{"compound": "LiAlSiS4", "space_group": "#82", "method": "r2SCAN+rVV10", "formation energy from the elements [eV/atom]": -1.15}
{"compound": "Cs3CuCoO5", "space_group": "#2", "method": "r²SCAN", "calculated band gap [eV]": 1.77}
{"compound": "Rb2Pd3Se4", "space_group": "#70", "method": "r2SCAN+rVV10", "magnetic moment [μB per atom]": 0.00}
{"compound": "Cu2P2O7", "space_group": "C2/m", "expt.": "Cu2P2O7 (C2/c): volume = 10.97 Å³/atom (diffraction)", "method": "GGA-PBEsol", "volume [Å³/atom]": 14.2}
{"compound": "SrHfTeO6", "space_group": "#149", "method": "HSE", "magnetic moment [μB per atom]": 0.00}
{"compound": "Rb3CrF6", "space_group": "#225", "method": "r2SCAN+U+rVV10", "remark": "the magnetic order is undecided", "maximum local magnetic moment [Bohr magnetons]": 2.40, "net magnetization [T]": 0.19, "lowest energy among non-FM spin configurations, referenced to FM [meV per magnetic atom]": 0.0}
{"compound": "Ac2NiPdO6", "space_group": "#148", "method": "PBE+U", "density [g/cc]": 9.01}
{"compound": "CuPa2O6", "space_group": "#64", "system": "element: Cu", "method": "r²SCAN", "principal component of the electric field gradient at the copper nucleus [10²¹ V/m²]": -10.98, "ηQ(Cu)": 0.12, "quadrupolar coupling constant CQ of copper-63 [MHz]": 58.39, "⁶³Cu NQR frequency [MHz]": 29.27}